{"compound": "SnGeSb2TeSe4", "space_group": "Cm", "method": "r2SCAN", "atomic volume [Å^3/atom]": 29}
{"compound": "ZrSn3O6", "space_group": "P4/mmm", "system": "on the lattice of TiSn3O6", "method": "PBEsol", "mean NN distance [Å]": 2.145, "average distance from the Zr site to its 6 nearest neighbors [Å]": 2.000}
{"compound": "CrAu4Ag intermetallic", "space_group": "No. 36", "method": "PBE", "net magnetic moment μ [μB per atom]": 0.7}
{"compound": "BaMnSb2 (barium manganese antimonide)", "space_group": "No. 139", "system": "+1.5% axial strain in the [110] direction", "method": "SevenNet-l3i5 (machine-learned potential)", "atomic volume [Å^3/atom]": 31, "lab value": "unstrained BaMnSb2 (I4/mmm): volume = 31.22 Å³/atom (diffraction)"}
{"compound": "GeSi3", "space_group": "R3m", "method": "GFN1-xTB (tight binding)", "remark": "without LO-TO splitting", "highest optical phonon frequency at Γ [1/cm]": 442, "lab value": "Si0.75Ge0.25 (diamond-type random alloy, Fd-3m): highest zone-centre phonon = 502 cm⁻¹ (film, 300 K, Raman scattering)"}
{"compound": "NaI (sodium iodide)", "space_group": "No. 141", "method": "PBE+D3(BJ)", "E − E_rocksalt [meV per atom]": 150.7}
{"compound": "H2TeO4", "space_group": "No. 19", "method": "SevenNet-l3i5+D3(BJ) (machine-learned potential)", "atomic volume [Å^3/atom]": 11}
{"compound": "ReMoO6 (rhenium molybdenum oxide)", "space_group": "No. 38", "method": "LDA", "density of states within about 0.2 eV of the Fermi energy [states/eV per atom]": 0.168}
{"compound": "ZrBr4", "space_group": "P2/c", "system": "+1.5% biaxial strain in the (001) plane", "method": "r2SCAN+D3(BJ)", "remark": "doubtful: the k-points may have missed a band edge, or a crossing of bands", "m_e* [m0]": 3.38}
{"compound": "HfMoO5 (hafnium molybdenum oxide)", "space_group": "No. 107", "system": "at p = 7.5 GPa", "method": "HSE06@PBE", "computed direct band gap [eV]": 2.859}
{"compound": "MnCoNi2 intermetallic", "space_group": "No. 47", "method": "PBEsol", "a [Å]": 2.461, "b-axis length [Å]": 3.505, "lattice constant c [Å]": 4.939, "calculated density [g/cm3]": 9.013, "mean NN distance [Å]": 2.438, "minimum first-shell distance around Ni [Å]": 2.417}
{"compound": "MgCdW2O8 (magnesium cadmium tungsten oxide)", "space_group": "No. 3", "system": "+3.6% strain along the [001] axis, no transverse cell relaxation", "method": "PBE", "m_e* [m0]": 2.10}